DFT results

According to DFT (r2SCAN), ZrS [P4/nmm] (+0.8% biaxial strain in the (110) plane) has a (110) out-of-plane strain of -0.237 %. At the DFT (r2SCAN) level, rhombohedral Ti₂GaN [R-3m] (at 10 GPa) shows a calculated VBM–CBM gap of 0.00 eV. According to optB88-vdW, tetragonal AuBiO₄ [I-4] has an electron effective mass m* of 0.54 m_e. According to r2SCAN+rVV10, rhombohedral Ga₃B₂P₅ [R3m] (on the lattice of Ga3B2As5) has a calculated minimum direct band gap of 0.812 eV. At the r2SCAN+D3(BJ)+SOC level, trigonal TiPtS₂Se₂ [P-3m1] (at 6 GPa) shows an average volume per atom of 18.1 Å^3/atom. According to DFT (PBEsol), orthorhombic CSi₃ [Cmcm] has a bulk modulus B0 of 109 GPa. According to PBEsol+DMFT, TaNi2Al [Fm-3m] has a long-time d-shell moment in the paramagnet (maximum over sites) of 0.059 μB, a max. d-shell μ_inst of 1.019 μB and a quasi-particle mass in units of the bare band mass of 1.193. At the DFT (r2SCAN) level, hexagonal MgS [P6₃mc] (started as P63mc) shows a bulk modulus B0 of 61 GPa. Experimentally, MgS (Fm-3m) has a bulk modulus of 78.9 GPa (powder, high-pressure equation of state). According to WC, tetragonal Fe₂Ga [I4/mcm] has a near-Fermi-level density of states (DOS, window half-width ≈ 0.2 eV) of 0.677 states/eV per atom, an electron spin polarization in an energy window around EF of -49.61 % and a largest atomic spin magnetic moment of 2.365 μB. At the rMGGAC level, tetragonal MgGa₂SiN₄ [I-42m] shows a calculated VBM–CBM gap of 3.62 eV. According to DFT (r2SCAN), TiNb2Mn3 [P4/mmm] (+1% uniaxial strain along [100]) has a magnetic moment per atom of 0.08 μ_B/atom. According to DFT (r2SCAN), orthorhombic BeZn₂S₃ [Imm2] has a lowest ω_opt(Γ) (< 0 if imaginary) of 94.49 cm⁻¹, a direction-averaged optical dielectric constant of 5.291 and a zero-frequency electronic refractive index (directional average) of 2.300. At the DFT (r2SCAN) level, monoclinic InPS [P2₁/m] shows a ΔEf of -0.39 eV atom⁻¹. According to DFT (r2SCAN), tetragonal BeCuAgGeSe₄ [I-4] has a lowest ω_opt(Γ) (< 0 if imaginary) of 52.80 cm⁻¹. At the DFT (r2SCAN) level, B2NP [Pmc21] (-2.4% biaxial strain in the (100) plane) shows a strain energy Es of 21.82 meV/atom and an average in-plane normal stress (+ tensile, − compressive) of -17.09 GPa. At the MACE-MPA-0 (machine-learned potential) level, monoclinic CsGaSe₂ [C2/c] (at 1 GPa) shows an average volume per atom of 34.1 Å^3/atom. According to DFT (PBEsol), TaNbGe [Fmmm] (+1% uniaxial strain along [001]) (remark: without LO-TO splitting) has a highest Γ-point phonon frequency of 305 cm⁻¹. According to vdW-DF-cx, monoclinic Al₂Te₃ [Cc] has a calculated VBM–CBM gap of 1.43 eV. Measurements on Al2Te3 (hexagonal, P63mc) find a band gap of 2.3 eV. At the HISS level, monoclinic K₂TeO₃ [Cc] shows a calculated minimum direct band gap of 5.171 eV. According to TASK, CaNiCu2 [R3m] has a near-Fermi-level density of states (DOS, window half-width ≈ 0.2 eV) of 0.410 states/eV per atom and a ⟨vF⟩ of 6.214 10⁵ m/s. At the SevenNet-l3i5 (machine-learned potential) level, tetragonal Ag₈Al [I4/mmm] shows an elastic stiffness coefficient c44 of 25.80 GPa, a polycrystalline Poisson's ratio ν (Hill average) of 0.402, a polycrystalline longitudinal sound velocity of 3.562 km s⁻¹, an aggregate shear-wave velocity VS of 1.440 km s⁻¹ and a θD from elastic constants of 186.4 K. According to r2SCAN+SOC, tetragonal TiV₅Sb₂ [P-4m2] has a near-Fermi-level density of states (DOS, window half-width ≈ 0.2 eV) of 0.977 states/eV per atom. According to DFT (r2SCAN), rhombohedral In₃BAsSb₃ [R3m] has an a of 4.333 Å, a c-axis length of 43.17 Å, a crystal density of 5.646 g cm⁻³ and an average nearest-neighbour interatomic distance of 2.568 Å. At the r2SCAN+SOC level, tetragonal TaPd₆Sb [P4/mmm] shows a ΔEf of -0.40 eV atom⁻¹.